Computed values

With PBE+D3(BJ), we obtain for WMo₂TiSe₈ [No. 187] a density of states within about 0.4 eV of the Fermi level of 0.188 states/eV per atom.
Calculations on a sheet of SnSeTe with DFT-PBEsol yield a density of states within about 0.2 eV of the Fermi level of 0.665 states/eV per atom.
Calculations on MnPSe₃ [No. 5] with DFT (LDA) yield a largest spin moment on one atom of 2.272 μB. When MnPSe3 (R-3) is measured, the ordered moment is 4.74 μB (for Mn, 4.2 K, neutron powder diffraction).
With DFT (r2SCAN), we obtain for Pd₆Ge₂Si [No. 174] ((0001) plane strained biaxially by +1%) a volume of 15 Å³/atom.